- trigonal In3SSe3 (P-3m1, #164): r²SCAN+rVV10 calculated density 5.29 g/cc, E_hull (compound itself excluded from the hull) 12 meV/atom, cohesion energy 3.40 eV per atom
- tetragonal dysprosium cobalt boride DyCo2B2 (I4/mmm, #139): r2SCAN meta-GGA volume per atom 11.6 Å3/atom
- tetragonal Fe2HfRu2Si2Zr (P-4m2, #115): r2SCAN meta-GGA net spin moment 0.00 Bohr magnetons per atom
- rhombohedral Mg3NiSbTe2 (R3m, #160): r²SCAN+rVV10 bulk elastic modulus 62 GPa
- orthorhombic scandium aluminum phosphide ScAl4P5 (Cmc21, #36): r2SCAN meta-GGA calculated density 2.37 g/cc, E_hull (compound itself excluded from the hull) 134 meV/atom, cohesion energy 4.33 eV per atom
- tetragonal actinium thorium niobium oxide AcTh2NbO8 (I-42m, #121): HSE06 hybrid DFT calculated band-gap energy 5.20 eV
- monoclinic thallium niobium sulfide Tl4Nb2S11 (C2, #5): r2SCAN meta-GGA volume per atom 28.6 Å3/atom; vs expt.: Tl4Nb2S11 (P-1): volume 25.44 Å³/atom (diffraction)
- rhombohedral cesium dysprosium selenide CsDySe2 (R-3m, #166): HSE06 hybrid DFT (remark: 4f levels left out) calculated band-gap energy 2.56 eV
- trigonal Cs4O9Pt3Te2 (P31m, #157): r²SCAN+rVV10 volume per atom 19.7 Å3/atom
- triclinic calcium hafnium oxide Ca2Hf3O8 (P-1, #2): HSE06 hybrid DFT net spin moment 0.00 Bohr magnetons per atom
- PtGeSe (Pca21): r²SCAN+rVV10 rigidity modulus 79 GPa, elastic modulus 200 GPa
- monoclinic Al15As31Ga16Si2 (Cm, #8), (115) facet: r2SCAN meta-GGA surface energy per unit area 0.80 J/m2